With PET-MAD-S 1.6 (machine-learned potential), we obtain for Y₃GeF₅ [P-62m, No. 189] an E_form of -3.32 eV atom⁻¹.
With r2SCAN meta-GGA, we obtain for TaAs [I4₁md, No. 109] an E_form of -0.63 eV atom⁻¹.
With DFT (PBEsol), we obtain for Al₃SbAs₂ [Imm2, No. 44] an E_form of -0.32 eV atom⁻¹.
With TPSS, we obtain for Hf₂Cd [I4/mmm, No. 139] an E_form of -0.09 eV atom⁻¹.
Calculations on MgCr₂P₄O₁₄ [P-1, No. 2] with PBE+U yield an E_form of -2.67 eV atom⁻¹.
Calculations on TiNbH4 [R-3m] with PET-OMat-S (machine-learned potential) yield an E_form of -0.38 eV atom⁻¹.
Calculations on LaSc₂S₄Br [P4/mmm, No. 123] with DFT (PBE) yield an E_form of -1.92 eV atom⁻¹.
With DFT (PBE), we obtain for Pb₃SSe₂ [P-3m1, No. 164] an E_form of -0.55 eV atom⁻¹.
Calculations on Ni₄TiGeO₈ [F-43m, No. 216] with DFT-LDA (remark: not the ground state; doubtful: it includes the strain energy of another functional's geometry) yield an E_form of -1.71 eV atom⁻¹.
With DFT (PBE), we obtain for HfTiO4 [C2/m] an E_form of -3.22 eV atom⁻¹. As measured, HfTiO4 (orthorhombic alpha-PbO2 type, disordered, Pbcn) has a formation enthalpy of -2034 kJ/mol, or -3.513 eV/atom (powder, 298 K, oxide-melt solution calorimetry with tabulated oxide enthalpies).
With DFT-LDA, we obtain for NaBiTi₂O₆ [C2/m, No. 12] (remark: doubtful: it includes the strain energy of another functional's geometry) an E_form of -2.65 eV atom⁻¹.
With SevenNet-0 (machine-learned potential), we obtain for RbLiMgF₄ [P4/mmm, No. 123] an E_form of -2.97 eV atom⁻¹.
Calculations on Ba₃AsSb [Pm-3m, No. 221] with DFT (PBEsol) yield an E_form of -0.78 eV atom⁻¹.
Calculations on SrCaTa₂O₆ [I-42m, No. 121] with DFT (PBEsol) yield an E_form of -2.95 eV atom⁻¹.
With r2SCAN+D3(BJ)-ATM, we obtain for CuGaO₂ [P3m1, No. 156] an E_form of -1.17 eV atom⁻¹.
With DFT-LDA, we obtain for InGaNSb [P3m1, No. 156] (remark: doubtful: it includes the strain energy of another functional's geometry) an E_form of 0.05 eV atom⁻¹.
Calculations on Hf4TiN5 [I4/mmm] with PET-MAD-S 1.6 (machine-learned potential) yield an E_form of -1.92 eV atom⁻¹.
With DFT (PBEsol), we obtain for HoOs₂Pb₂ [I4/mmm, No. 139] an E_form of 0.63 eV atom⁻¹.
With DFT (PBE), we obtain for Pt₅RuGe₂Si [Pm, No. 6] an E_form of -0.36 eV atom⁻¹.
With MACE-MPA-0 (machine-learned potential), we obtain for MgB₂ZrO₆ [R-3, No. 148] an E_form of -2.95 eV atom⁻¹.
Calculations on SnGeSb₂Te₅ [Cm, No. 8] with r2SCAN meta-GGA yield an E_form of -0.10 eV atom⁻¹.
With DFT (PBE), we obtain for Pb₂ZrSnO₆ [P4/mmm, No. 123] an E_form of -1.90 eV atom⁻¹.
Calculations on BiSbTe₃ [Cm, No. 8] with MACE-MPA-0 (machine-learned potential) (remark: doubtful: it includes the strain energy of another functional's geometry) yield an E_form of -0.13 eV atom⁻¹.
With DFT (PBEsol), we obtain for PbZnS2 [P3m1] an E_form of -0.49 eV atom⁻¹.
With rev-vdW-DF2, we obtain for InBNAs [P3m1, No. 156] an E_form of -0.08 eV atom⁻¹.
With SevenNet-0 (machine-learned potential), we obtain for RuFe [Pm-3m, No. 221] an E_form of 0.05 eV atom⁻¹.
With PET-OMat-S (machine-learned potential), we obtain for FeSb₂ [I4/mcm, No. 140] (remark: not the ground state) an E_form of 0.15 eV atom⁻¹. Experimentally, FeSb2 (Pnnm) has a formation enthalpy of -15.1 kJ/mol (298 K).
With PET-OMAD-S+D3(BJ) (machine-learned potential), we obtain for ScInAl₂N₄ [P-42m, No. 111] an E_form of -1.17 eV atom⁻¹.
With DFT-LDA, we obtain for MoReSe4 [P-6m2] (remark: doubtful) an E_form of -0.43 eV atom⁻¹.
Calculations on Al₃PAs₂ [I-4m2, No. 119] with r2SCAN meta-GGA yield an E_form of -0.67 eV atom⁻¹.
Calculations on ordered In₀.₂₅Ga₀.₇₅Se [P3m1, No. 156] with PET-OMat-S (machine-learned potential) (remark: doubtful: it includes the strain energy of another functional's geometry) yield an E_form of -0.54 eV atom⁻¹.
Calculations on AgInTe2 [R-3m] with DFT (PBEsol) yield an E_form of -0.17 eV atom⁻¹. Measurements on AgInTe2 (I-42d) find a formation enthalpy of -115 kJ/mol, or -0.298 eV per atom (at 298 K, by electromotive force measurements).